Relaxed structures from a DFT study of Er on Dy's site in Dy2O3 (Ia-3)

They can include metastable forms and reference structures, such as a clean host or a free molecule. Learned potentials proposed many of the starting structures, and made any amorphous part.

A periodic cell (Dy31ErO48), relaxed in r2SCAN:
80
Lattice="0 0 -10.5989 0 10.5989 0 10.5989 0 0" pbc="T T T"
Dy 2.646 2.989 -10.598
O 3.806 1.373 -9.556
O 6.797 3.926 -9.557
O 1.495 6.676 -9.557
O 9.113 9.233 -9.572
O 9.571 1.483 -9.236
O 1.042 3.806 -9.229
O 6.343 6.797 -9.231
O 4.249 9.101 -9.23
O 6.674 1.043 -9.105
O 3.926 4.255 -9.105
O 9.225 6.348 -9.106
O 1.364 9.57 -9.116
Dy 5.3 2.651 -8.295
Dy 0 7.955 -8.301
Dy 2.99 0.002 -7.954
Dy 2.305 5.301 -7.951
Dy 7.606 5.3 -7.952
Dy 8.296 10.596 -7.957
Dy 0.002 2.646 -7.611
Dy 5.298 7.949 -7.61
O 1.373 1.043 -6.795
O 9.227 4.253 -6.801
O 3.925 6.344 -6.798
O 6.671 9.555 -6.8
O 4.254 1.497 -6.674
O 6.344 3.803 -6.674
O 1.043 6.798 -6.676
O 9.555 9.102 -6.678
O 9.102 1.372 -6.351
O 1.495 3.927 -6.346
O 6.794 6.671 -6.347
O 3.8 9.228 -6.348
Dy 5.298 0 -5.301
Dy 10.598 0 -5.303
Dy 2.649 2.307 -5.3
Dy 7.949 2.99 -5.303
Dy 5.298 5.299 -5.302
Dy 10.597 5.3 -5.302
Dy 2.648 7.608 -5.301
Dy 7.948 8.291 -5.304
O 6.796 1.371 -4.257
O 3.802 3.927 -4.257
O 9.1 6.671 -4.258
O 1.494 9.228 -4.254
O 1.042 1.496 -3.925
O 9.554 3.8 -3.929
O 4.252 6.795 -3.93
O 6.343 9.1 -3.93
O 3.924 1.044 -3.803
O 6.672 4.254 -3.807
O 1.37 6.345 -3.804
O 9.224 9.555 -3.808
Dy 5.3 2.649 -2.994
Dy 10.596 7.951 -2.993
Dy 2.991 5.298 -2.652
Dy 8.291 5.297 -2.652
Dy 7.607 10.597 -2.65
Dy 2.299 0.002 -2.646
Dy 10.595 2.644 -2.303
Dy 5.296 7.948 -2.31
O 9.232 1.028 -1.486
O 1.371 4.25 -1.498
O 6.671 6.343 -1.5
O 3.922 9.555 -1.498
O 6.346 1.496 -1.373
O 4.252 3.8 -1.374
O 9.553 6.794 -1.376
O 1.027 9.114 -1.368
O 1.482 1.364 -1.029
O 9.102 3.923 -1.045
O 3.799 6.673 -1.046
O 6.791 9.226 -1.048
Er -0.001 -0.001 -0.002
Dy 7.953 2.301 0
Dy 5.298 5.299 -0.004
Dy 10.598 5.299 -0.003
Dy 7.95 7.609 -0.004
Dy 2.643 8.297 -0.005
Dy 5.298 10.598 -0.002

A periodic cell (Dy31ErO48, charge +2), relaxed in r2SCAN with forces of up to 0.45 eV/Å left:
80
Lattice="0 0 -10.5989 0 10.5989 0 10.5989 0 0" pbc="T T T"
Dy 2.949 8.082 -10.516
O 3.808 1.379 -9.574
O 9.088 9.303 -9.552
O 1.32 9.494 -9.647
O 6.793 3.938 -9.546
O 1.531 6.655 -9.52
O 9.475 1.585 -9.215
O 1.04 3.796 -9.224
O 6.317 6.803 -9.239
O 4.288 9.118 -9.167
O 6.654 1.06 -9.116
O 3.93 4.267 -9.123
O 9.222 6.376 -9.1
Dy 10.556 7.914 -8.353
Dy 5.3 2.673 -8.299
Dy 8.263 0.022 -7.923
Dy 3.076 0.065 -7.932
Dy 2.319 5.287 -7.934
Dy 7.604 5.305 -7.944
Dy 10.593 2.659 -7.599
Dy 5.314 7.931 -7.571
O 1.36 0.95 -6.875
O 9.221 4.252 -6.813
O 3.916 6.356 -6.778
O 6.671 9.559 -6.788
O 4.24 1.47 -6.702
O 6.34 3.803 -6.681
O 1.032 6.825 -6.687
O 9.583 9.104 -6.696
O 9.133 1.358 -6.307
O 1.488 3.9 -6.343
O 6.809 6.668 -6.337
O 3.773 9.242 -6.33
Dy 2.647 2.307 -5.307
Dy 7.946 2.991 -5.308
Dy 0.002 5.292 -5.339
Dy 5.298 5.293 -5.308
Dy 2.642 7.616 -5.278
Dy 7.957 8.3 -5.329
Dy 0.008 10.585 -5.28
Dy 5.306 10.583 -5.294
O 6.78 1.37 -4.275
O 3.804 3.899 -4.288
O 9.125 6.688 -4.258
O 9.546 3.824 -3.953
O 6.35 9.098 -3.955
O 1.504 9.211 -4.015
O 1.07 1.501 -3.945
O 4.243 6.78 -3.946
O 3.92 1.035 -3.791
O 6.674 4.26 -3.803
O 1.351 6.323 -3.82
O 9.229 9.533 -3.799
Dy 5.307 2.657 -3.01
Dy 10.517 7.85 -3.044
Dy 7.589 0.002 -2.681
Dy 2.991 5.259 -2.69
Dy 8.282 5.292 -2.655
Dy 2.387 0.078 -2.611
Dy -0.001 2.696 -2.355
Dy 5.332 7.924 -2.36
O 9.18 1.103 -1.548
O 1.366 4.267 -1.502
O 6.704 6.357 -1.501
O 3.908 9.474 -1.473
O 6.322 1.495 -1.387
O 4.247 3.772 -1.392
O 9.578 6.829 -1.361
O 9.098 3.951 -1.055
O 3.878 6.585 -1.114
O 6.791 9.236 -1.071
O 1.422 1.38 -1.042
O 1.084 9.108 -0.555
Dy 5.321 0.015 -0.01
Er 10.377 0.251 -0.007
Dy 7.874 2.371 -0.024
Dy 2.642 2.997 -0.003
Dy 0.012 5.289 -0.002
Dy 5.338 5.254 -0.033
Dy 7.931 7.64 -0.006

A periodic cell (Dy31ErO48, charge -2), relaxed in r2SCAN with forces of up to 0.13 eV/Å left:
80
Lattice="0 0 -10.5989 0 10.5989 0 10.5989 0 0" pbc="T T T"
Dy 7.96 2.315 -10.592
Dy 7.955 7.642 -10.587
Dy 2.658 8.302 -10.59
Er 0.112 0.113 -10.487
Dy 2.526 2.912 -10.434
O 3.988 1.413 -9.675
O 6.795 3.943 -9.559
O 1.503 6.697 -9.562
O 9.132 9.26 -9.541
O 9.479 1.51 -9.211
O 0.925 3.989 -9.186
O 6.332 6.819 -9.227
O 4.264 9.13 -9.24
O 6.697 1.036 -9.095
O 3.907 4.285 -9.09
O 9.21 6.387 -9.108
O 1.388 9.48 -9.09
Dy 5.304 2.66 -8.316
Dy 0.006 7.96 -8.284
Dy 2.912 0.166 -8.073
Dy 7.617 5.31 -7.951
Dy 8.302 0.009 -7.94
Dy 2.283 5.305 -7.938
Dy 0.166 2.527 -7.687
Dy 5.259 7.983 -7.608
O 9.228 4.287 -6.8
O 3.921 6.352 -6.781
O 6.674 9.547 -6.797
O 4.284 1.509 -6.69
O 6.352 3.817 -6.678
O 1.04 6.798 -6.656
O 1.414 0.927 -6.611
O 9.55 9.094 -6.649
O 9.132 1.359 -6.334
O 1.508 3.909 -6.314
O 6.784 6.68 -6.34
O 3.799 9.228 -6.313
Dy 5.284 -0.001 -5.327
Dy 10.592 0 -5.253
Dy 2.661 2.284 -5.294
Dy 7.983 2.991 -5.34
Dy 5.294 5.295 -5.304
Dy 10.597 5.272 -5.315
Dy 2.648 7.618 -5.289
Dy 7.947 8.285 -5.293
O 6.818 1.372 -4.267
O 9.107 6.67 -4.25
O 3.818 3.922 -4.246
O 1.49 9.211 -4.214
O 1.038 1.504 -3.902
O 9.547 3.803 -3.924
O 4.258 6.784 -3.918
O 6.348 9.106 -3.93
O 3.944 1.041 -3.802
O 6.68 4.259 -3.815
O 1.373 6.332 -3.78
O 9.222 9.523 -3.772
Dy 5.31 2.648 -2.981
Dy 0.012 7.956 -2.957
Dy 8.285 5.306 -2.652
Dy 2.316 0.007 -2.639
Dy 7.641 0.012 -2.643
Dy 2.991 5.259 -2.615
Dy 0.009 2.658 -2.297
Dy 5.306 7.947 -2.314
O 9.259 1.058 -1.465
O 1.357 4.264 -1.469
O 6.669 6.347 -1.493
O 3.95 9.551 -1.505
O 6.386 1.49 -1.389
O 4.285 3.799 -1.371
O 9.522 6.828 -1.377
O 1.059 9.133 -1.34
O 1.509 1.387 -1.119
O 3.802 6.674 -1.051
O 6.826 9.221 -1.078
O 9.094 3.951 -1.047
Dy -0.001 5.347 -0.007
Dy 5.271 5.284 -0.001
Dy 5.346 10.591 0

A periodic cell (Dy31ErO48), relaxed in r2SCAN:
80
Lattice="0 0 -10.5989 0 10.5989 0 10.5989 0 0" pbc="T T T"
Dy 0.005 0.004 -10.597
Dy 5.295 0.003 -10.597
Dy 2.651 8.296 -10.596
O 6.794 3.928 -9.556
O 1.495 6.675 -9.556
O 9.107 9.228 -9.556
O 3.791 1.365 -9.545
O 9.552 1.497 -9.228
O 1.042 3.804 -9.229
O 6.34 6.798 -9.23
O 4.249 9.115 -9.22
O 6.669 1.045 -9.104
O 3.924 4.254 -9.105
O 9.227 6.347 -9.104
O 1.385 9.567 -9.093
Dy 5.294 2.648 -8.292
Dy 0.003 7.953 -8.293
Er 2.998 0 -7.952
Dy 8.291 -0.001 -7.951
Dy 2.305 5.3 -7.951
Dy 7.605 5.301 -7.951
Dy 0.004 2.645 -7.61
Dy 5.295 7.952 -7.61
O 1.385 1.033 -6.809
O 9.226 4.252 -6.801
O 3.924 6.345 -6.798
O 6.669 9.554 -6.798
O 4.25 1.483 -6.683
O 6.341 3.801 -6.674
O 1.043 6.795 -6.673
O 9.553 9.101 -6.674
O 3.789 9.234 -6.357
O 9.107 1.371 -6.346
O 1.496 3.924 -6.346
O 6.793 6.672 -6.346
Dy 2.651 2.303 -5.308
Dy 7.948 2.99 -5.303
Dy 5.297 5.3 -5.303
Dy 10.597 5.298 -5.302
Dy 2.647 7.61 -5.304
Dy 7.948 8.291 -5.302
Dy 0.004 10.596 -5.306
Dy 5.296 10.597 -5.304
O 6.793 1.371 -4.26
O 3.801 3.925 -4.259
O 9.101 6.672 -4.257
O 1.496 9.226 -4.254
O 1.044 1.496 -3.934
O 9.552 3.803 -3.93
O 4.252 6.797 -3.93
O 6.341 9.101 -3.93
O 3.925 1.043 -3.808
O 6.671 4.255 -3.806
O 1.37 6.343 -3.806
O 9.227 9.555 -3.807
Dy 5.298 2.649 -2.996
Dy 0 7.95 -2.993
Dy 2.306 0 -2.652
Dy 7.606 0 -2.653
Dy 2.991 5.3 -2.652
Dy 8.291 5.299 -2.651
Dy 10.597 2.65 -2.311
Dy 5.297 7.949 -2.309
O 9.226 1.045 -1.498
O 1.371 4.255 -1.498
O 6.67 6.344 -1.498
O 3.925 9.555 -1.496
O 6.341 1.496 -1.374
O 4.252 3.801 -1.375
O 9.552 6.797 -1.374
O 1.044 9.103 -1.37
O 1.496 1.374 -1.05
O 9.102 3.927 -1.046
O 3.801 6.674 -1.045
O 6.793 9.228 -1.047
Dy 7.947 2.308 -0.003
Dy 2.648 2.99 0
Dy 5.297 5.299 -0.003
Dy 10.598 5.301 -0.003
Dy 7.948 7.609 -0.001

A periodic cell (Dy31ErO48, charge +2), relaxed in r2SCAN:
80
Lattice="0 0 -10.5989 0 10.5989 0 10.5989 0 0" pbc="T T T"
Dy 7.958 7.618 -10.597
O 3.834 1.372 -9.563
O 6.79 3.931 -9.55
O 1.49 6.803 -9.502
O 9.159 9.226 -9.548
O 9.502 1.534 -9.259
O 1.042 3.845 -9.247
O 6.343 6.806 -9.23
O 4.179 9.094 -9.235
O 6.662 1.039 -9.1
O 3.926 4.266 -9.112
O 9.227 6.339 -9.081
O 1.109 10.099 -8.522
Dy 5.307 2.674 -8.297
Dy 10.52 7.891 -8.211
Er 3.215 0 -7.948
Dy 8.295 0 -7.948
Dy 2.31 5.299 -7.948
Dy 7.596 5.299 -7.948
Dy 10.521 2.708 -7.686
Dy 5.307 7.924 -7.6
O 1.106 0.498 -7.375
O 9.227 4.26 -6.816
O 3.925 6.333 -6.785
O 6.662 9.56 -6.797
O 4.181 1.504 -6.661
O 6.343 3.793 -6.667
O 1.042 6.753 -6.65
O 9.501 9.065 -6.638
O 1.49 3.795 -6.394
O 9.16 1.374 -6.348
O 6.79 6.668 -6.347
O 3.835 9.226 -6.333
Dy 7.958 2.981 -5.3
Dy 0.008 5.276 -5.281
Dy 5.325 5.308 -5.296
Dy 2.661 7.604 -5.29
Dy 7.934 8.258 -5.288
Dy 10.538 10.521 -5.254
Dy 5.327 10.59 -5.268
Dy 2.75 2.394 -5.204
O 6.819 1.368 -4.253
O 3.825 3.936 -4.235
O 9.135 6.664 -4.25
O 1.496 9.219 -4.224
O 1.072 1.491 -4.035
O 9.558 3.795 -3.934
O 4.267 6.793 -3.93
O 6.359 9.113 -3.925
O 3.957 1.067 -3.77
O 6.689 4.255 -3.804
O 1.385 6.333 -3.796
O 9.241 9.54 -3.791
Dy 5.345 2.658 -2.962
Dy 0.018 7.926 -2.963
Dy 2.332 0 -2.649
Dy 7.619 0 -2.649
Dy 3.005 5.299 -2.649
Dy 8.3 5.299 -2.649
Dy 0.018 2.673 -2.335
Dy 5.345 7.941 -2.337
O 9.242 1.059 -1.507
O 1.385 4.266 -1.502
O 6.689 6.344 -1.494
O 3.957 9.532 -1.529
O 6.358 1.485 -1.373
O 4.267 3.806 -1.368
O 9.558 6.804 -1.363
O 1.072 9.108 -1.263
O 1.496 1.38 -1.074
O 3.825 6.663 -1.063
O 9.135 3.935 -1.048
O 6.819 9.231 -1.044
Dy 2.749 8.204 -0.095
Dy 5.327 0.008 -0.03
Dy 10.538 0.079 -0.044
Dy 7.933 2.34 -0.011
Dy 2.66 2.995 -0.008
Dy 0.008 5.323 -0.017
Dy 5.325 5.291 -0.002

A periodic cell (Dy31ErO48, charge -2, atomic moments summing to 1.2 μB), relaxed in r2SCAN with forces of up to 0.22 eV/Å left:
80
Lattice="0 0 -10.5989 0 10.5989 0 10.5989 0 0" pbc="T T T"
Dy 2.641 2.969 -10.582
Dy 0.018 5.314 -10.581
Dy 7.964 7.611 -10.574
Dy 5.276 10.57 -10.571
O 3.76 1.324 -9.522
O 6.809 3.901 -9.471
O 1.527 6.684 -9.532
O 9.123 9.235 -9.549
O 9.535 1.516 -9.25
O 1.05 3.806 -9.22
O 6.36 6.769 -9.243
O 4.224 9.074 -9.195
O 1.39 9.619 -9.209
O 6.651 1.041 -9.115
O 3.941 4.225 -9.123
O 9.254 6.354 -9.072
Dy 5.271 2.621 -8.278
Dy 0.096 8.025 -8.224
Dy 8.28 0.008 -7.966
Dy 2.309 5.272 -7.949
Dy 7.616 5.304 -7.944
Er 2.93 10.502 -7.87
Dy 10.593 2.639 -7.618
Dy 5.309 7.943 -7.611
O 1.398 1.108 -6.826
O 9.215 4.232 -6.786
O 3.904 6.356 -6.829
O 6.671 9.565 -6.8
O 4.243 1.454 -6.664
O 6.32 3.783 -6.676
O 0.983 6.662 -6.68
O 9.467 9.074 -6.687
O 9.123 1.347 -6.364
O 6.779 6.669 -6.352
O 1.497 3.91 -6.323
O 3.909 9.218 -6.297
Dy 2.563 7.665 -5.395
Dy 0.096 10.491 -5.396
Dy 5.313 0.013 -5.276
Dy 2.667 2.301 -5.287
Dy 7.947 2.975 -5.314
Dy 5.272 5.308 -5.32
Dy 10.57 5.268 -5.273
Dy 7.942 8.271 -5.291
O 6.824 1.382 -4.233
O 3.813 3.932 -4.249
O 9.072 6.636 -4.239
O 1.513 9.2 -4.165
O 4.233 6.816 -3.958
O 1.067 1.467 -3.946
O 9.527 3.757 -3.906
O 6.678 4.304 -3.914
O 6.351 9.102 -3.918
O 3.95 1.049 -3.775
O 1.353 6.337 -3.822
O 9.239 9.522 -3.821
Dy 10.579 7.921 -2.981
Dy 5.384 2.715 -2.937
Dy 2.977 5.314 -2.665
Dy 8.231 5.204 -2.574
Dy 2.316 10.596 -2.645
Dy 7.609 10.574 -2.65
Dy 0.011 2.639 -2.314
Dy 5.281 7.945 -2.317
O 9.204 1.057 -1.53
O 1.375 4.263 -1.502
O 6.685 6.419 -1.512
O 3.917 9.538 -1.479
O 6.282 1.376 -1.38
O 4.171 3.775 -1.387
O 9.545 6.772 -1.354
O 1.02 9.088 -1.368
O 1.485 1.373 -1.058
O 3.82 6.647 -1.06
O 9.212 3.907 -0.987
O 6.796 9.214 -1.022
Dy 7.87 2.355 -0.086
Dy 5.384 5.202 -0.087
Dy 10.575 0.02 -0.015
Dy 2.647 8.283 -0.009

A periodic cell (Dy31ErO48, charge -1, atomic moments summing to 0.6 μB), relaxed in r2SCAN with forces of up to 0.14 eV/Å left:
80
Lattice="0 0 -10.5989 0 10.5989 0 10.5989 0 0" pbc="T T T"
Dy 5.278 0 -10.587
Dy 10.593 5.315 -10.592
Dy 7.959 7.612 -10.584
O 6.782 3.925 -9.561
O 1.503 6.685 -9.562
O 9.114 9.236 -9.562
O 3.767 1.349 -9.538
O 9.54 1.504 -9.244
O 1.036 3.806 -9.241
O 6.341 6.793 -9.231
O 4.244 9.103 -9.21
O 1.393 9.618 -9.197
O 6.659 1.047 -9.111
O 3.919 4.244 -9.112
O 9.233 6.351 -9.088
Dy 5.272 2.63 -8.291
Dy 0.075 8.018 -8.25
Dy 2.29 5.291 -7.954
Dy 7.607 5.298 -7.953
Dy 8.282 10.596 -7.956
Er 2.943 10.526 -7.893
Dy 10.592 2.649 -7.619
Dy 5.296 7.953 -7.603
O 1.394 1.108 -6.838
O 9.208 4.242 -6.794
O 3.909 6.342 -6.817
O 6.67 9.56 -6.804
O 4.245 1.469 -6.678
O 6.327 3.792 -6.675
O 0.988 6.692 -6.692
O 9.473 9.08 -6.693
O 9.113 1.358 -6.364
O 1.49 3.918 -6.344
O 6.785 6.663 -6.349
O 3.886 9.222 -6.314
Dy 2.574 7.657 -5.385
Dy 0.079 10.514 -5.389
Dy 5.309 0.003 -5.304
Dy 2.648 2.305 -5.314
Dy 7.949 2.971 -5.311
Dy 5.277 5.312 -5.307
Dy 10.588 5.277 -5.299
Dy 7.939 8.285 -5.3
O 3.797 3.93 -4.26
O 9.091 6.658 -4.254
O 6.798 1.376 -4.249
O 1.512 9.208 -4.181
O 1.056 1.483 -3.951
O 9.532 3.789 -3.926
O 4.241 6.815 -3.948
O 6.347 9.109 -3.921
O 3.933 1.049 -3.803
O 6.662 4.258 -3.813
O 1.357 6.34 -3.823
O 9.233 9.538 -3.82
Dy 5.295 2.652 -2.996
Dy 10.595 7.946 -2.992
Dy 2.307 0.004 -2.652
Dy 2.98 5.318 -2.672
Dy 8.281 5.297 -2.653
Dy 7.618 10.593 -2.662
Dy 10.596 2.643 -2.333
Dy 5.292 7.951 -2.319
O 9.215 1.058 -1.514
O 1.364 4.262 -1.509
O 6.667 6.344 -1.495
O 3.928 9.557 -1.496
O 6.332 1.493 -1.377
O 4.247 3.808 -1.379
O 9.543 6.794 -1.373
O 1.03 9.101 -1.377
O 1.484 1.385 -1.065
O 3.8 6.675 -1.055
O 9.101 3.929 -1.046
O 6.794 9.227 -1.04
Dy 10.591 0.009 -0.021
Dy 7.938 2.309 -0.009
Dy 2.64 2.982 -0.004
Dy 5.287 5.303 -0.001
Dy 2.645 8.307 -0.008

A periodic cell (Dy31ErO48, charge +2), relaxed in r2SCAN with forces of up to 0.19 eV/Å left:
80
Lattice="0 0 -10.5989 0 10.5989 0 10.5989 0 0" pbc="T T T"
Dy 2.691 3.01 -10.566
Dy 0.022 5.281 -10.575
Dy 5.343 5.285 -10.59
Dy 7.971 7.642 -10.591
Dy 7.882 2.377 -10.503
Dy 2.878 8.181 -10.411
Er 0.096 0.135 -10.329
O 3.817 1.369 -9.534
O 6.816 3.92 -9.515
O 1.517 6.641 -9.547
O 9.165 9.284 -9.545
O 9.519 1.56 -9.231
O 1.056 3.796 -9.207
O 6.367 6.801 -9.219
O 4.355 9.101 -9.188
O 1.457 9.499 -9.204
O 6.645 1.046 -9.096
O 3.959 4.267 -9.072
O 9.239 6.353 -9.107
Dy 0.012 7.927 -8.295
Dy 5.288 2.656 -8.24
Dy 3.023 0.011 -7.918
Dy 2.324 5.288 -7.912
Dy 7.629 5.307 -7.919
Dy 8.269 10.596 -7.925
Dy 0.004 2.682 -7.575
Dy 5.321 7.914 -7.561
O 1.37 1.024 -6.838
O 9.236 4.264 -6.77
O 3.925 6.34 -6.761
O 6.667 9.552 -6.788
O 4.252 1.483 -6.656
O 6.36 3.794 -6.65
O 1.052 6.801 -6.655
O 9.566 9.101 -6.709
O 9.112 1.368 -6.348
O 1.501 3.922 -6.323
O 6.791 6.641 -6.341
O 3.791 9.221 -6.329
Dy 7.931 8.278 -5.355
Dy 2.665 2.322 -5.304
Dy 7.961 2.981 -5.288
Dy 0.02 5.297 -5.283
Dy 5.305 5.283 -5.283
Dy 2.644 7.607 -5.258
Dy 5.287 10.587 -5.294
Dy 10.591 10.592 -5.32
O 6.792 1.347 -4.256
O 3.821 3.904 -4.234
O 9.093 6.673 -4.242
O 1.48 9.218 -4.147
O 1.069 1.522 -3.954
O 9.133 9.536 -3.96
O 9.582 3.797 -3.911
O 4.253 6.773 -3.905
O 6.311 9.074 -3.928
O 3.925 1.036 -3.766
O 6.696 4.243 -3.784
O 1.357 6.352 -3.767
Dy 10.456 7.953 -3.07
Dy 5.332 2.649 -2.98
Dy 2.3 0.09 -2.67
Dy 7.564 10.502 -2.726
Dy 3.007 5.287 -2.648
Dy 8.305 5.266 -2.637
Dy 0.105 2.693 -2.327
Dy 5.287 7.913 -2.296
O 10.535 9.963 -1.783
O 9.597 0.554 -1.724
O 1.4 4.253 -1.487
O 6.71 6.347 -1.485
O 6.489 1.478 -1.38
O 4.301 3.779 -1.353
O 9.608 6.806 -1.361
O 3.744 9.481 -1.426
O 9.139 3.804 -1.066
O 6.738 9.217 -1.053
O 1.536 1.397 -0.983
O 3.852 6.625 -1.014
Dy 5.31 0.034 0.001

A periodic cell (Dy63ErO96), relaxed in r2SCAN:
160
Lattice="-10.5989 -10.5989 0 -10.5989 0 -10.5989 0 -10.5989 -10.5989" pbc="T T T"
O -12.084 -11.964 -20.169
O -14.852 -14.4 -19.827
O -17.27 -16.943 -19.701
Dy -12.9 -10.602 -18.553
Dy -13.59 -15.897 -18.549
Dy -15.897 -13.248 -18.206
Dy -10.595 -7.952 -18.207
O -17.27 -14.852 -17.394
O -14.524 -11.642 -17.396
O -9.225 -9.555 -17.391
O -16.943 -19.701 -17.27
O -14.852 -17.393 -17.27
O -11.642 -12.096 -17.273
O -19.701 -17.271 -16.943
O -14.402 -14.525 -16.943
O -12.094 -9.228 -16.946
Dy -13.248 -18.205 -15.897
Dy -15.898 -15.897 -15.898
Dy -18.549 -13.59 -15.897
Dy -13.247 -12.905 -15.899
Dy -10.599 -10.599 -15.898
Dy -7.948 -8.291 -15.897
O -14.401 -19.826 -14.852
O -17.394 -17.27 -14.852
O -12.095 -14.526 -14.853
O -9.102 -11.971 -14.853
O -14.402 -9.227 -14.853
O -11.642 -17.396 -14.523
O -16.943 -14.401 -14.526
O -14.853 -12.095 -14.526
O -9.554 -9.103 -14.526
O -11.643 -6.796 -14.526
O -14.526 -16.943 -14.401
O -19.827 -14.852 -14.401
O -9.227 -14.854 -14.402
O -11.971 -11.644 -14.402
O -6.671 -9.554 -14.401
Dy -15.897 -18.548 -13.59
Dy -10.599 -13.249 -13.591
Dy -18.206 -15.897 -13.248
Dy -12.905 -15.899 -13.247
Dy -13.591 -10.599 -13.249
Dy -8.292 -10.599 -13.248
Dy -2.99 -10.6 -13.247
Dy -12.906 -5.3 -13.249
Dy -10.601 -18.554 -12.899
Dy -15.899 -13.247 -12.905
Dy -5.301 -13.249 -12.907
Dy -10.599 -7.949 -12.906
O -11.964 -20.169 -12.083
O -9.227 -16.946 -12.094
O -14.527 -14.853 -12.095
O -17.273 -11.642 -12.095
O -6.672 -11.643 -12.095
O -11.971 -9.554 -12.095
O -9.226 -6.344 -12.095
O -11.644 -14.402 -11.971
O -20.169 -12.083 -11.964
O -9.554 -12.095 -11.971
O -14.853 -9.103 -11.971
O -4.252 -9.103 -11.97
O -6.344 -6.795 -11.971
O -11.643 -3.805 -11.972
O -12.095 -17.273 -11.642
O -17.396 -14.524 -11.642
O -6.796 -14.526 -11.643
O -14.402 -11.971 -11.644
O -3.806 -11.971 -11.644
O -9.102 -9.226 -11.643
O -12.095 -6.671 -11.644
Dy -7.951 -18.209 -10.595
Dy -10.599 -15.898 -10.599
Dy -13.249 -13.591 -10.599
Dy -18.554 -12.9 -10.602
Dy -7.949 -12.906 -10.599
Dy -15.898 -10.599 -10.599
Dy -10.599 -10.599 -10.599
Dy -5.299 -10.598 -10.598
Dy -13.248 -8.291 -10.599
Dy -2.644 -8.297 -10.596
Dy -7.949 -7.606 -10.598
Dy -10.598 -5.299 -10.599
Dy -5.299 -5.299 -10.599
Dy -13.246 -2.989 -10.601
O -9.103 -14.526 -9.554
O -12.095 -11.971 -9.554
O -17.391 -9.226 -9.554
O -6.795 -9.226 -9.554
O -14.401 -6.671 -9.554
O -3.802 -6.674 -9.556
O -9.102 -3.924 -9.556
O -9.555 -17.391 -9.226
O -14.853 -14.402 -9.227
O -16.946 -12.095 -9.228
O -6.344 -12.095 -9.226
O -11.643 -9.102 -9.227
O -1.027 -9.116 -9.234
O -9.554 -6.795 -9.227
O -11.971 -14.853 -9.103
O -9.227 -11.643 -9.102
O -14.526 -9.554 -9.103
O -3.924 -9.556 -9.102
O -6.671 -6.344 -9.102
O -11.97 -4.252 -9.104
O -9.233 -1.029 -9.113
Dy -10.599 -13.248 -8.291
Dy -5.298 -7.95 -8.292
Dy -15.897 -7.948 -8.291
Dy -10.597 -2.644 -8.299
Dy -18.207 -10.596 -7.952
Dy -8.292 -5.298 -7.95
Dy -8.291 -15.897 -7.948
Dy -12.906 -10.598 -7.949
Dy -7.606 -10.598 -7.949
Dy -2.992 -5.301 -7.95
Dy -10.599 -7.949 -7.606
Dy -5.3 -2.649 -7.608
O -14.526 -11.643 -6.796
O -9.227 -9.554 -6.795
O -11.971 -6.344 -6.795
O -1.371 -6.346 -6.797
O -6.672 -4.254 -6.796
O -9.554 -14.401 -6.671
O -11.643 -12.095 -6.671
O -6.344 -9.102 -6.671
O -4.254 -6.796 -6.672
O -9.556 -3.801 -6.674
O -6.795 -11.971 -6.344
O -12.095 -9.226 -6.344
O -9.102 -6.671 -6.344
O -3.804 -3.928 -6.345
O -6.797 -1.371 -6.346
Dy -13.249 -12.906 -5.3
Dy -10.599 -10.598 -5.299
Dy -5.3 -10.599 -5.299
Dy -7.95 -8.292 -5.298
Dy -2.649 -7.608 -5.3
Dy -10.599 -5.299 -5.299
Dy -5.3 -5.3 -5.3
Dy 0 -5.299 -5.299
Dy -7.95 -2.992 -5.301
Dy -5.299 0 -5.299
O -9.103 -11.97 -4.252
O -6.796 -6.672 -4.254
O -1.496 -3.927 -4.255
O -9.556 -9.102 -3.924
O -6.345 -3.804 -3.928
O -4.255 -1.496 -3.927
O -11.973 -11.643 -3.806
O -6.674 -9.556 -3.801
O -3.928 -6.345 -3.804
Dy -10.601 -13.246 -2.99
Dy -5.301 -7.95 -2.992
Dy -8.299 -10.597 -2.643
Dy -7.608 -5.301 -2.649
O -3.927 -4.254 -1.496
O -6.346 -6.797 -1.37
O -9.115 -9.234 -1.027
Dy -5.299 -5.299 0
Er 0 -0.001 0
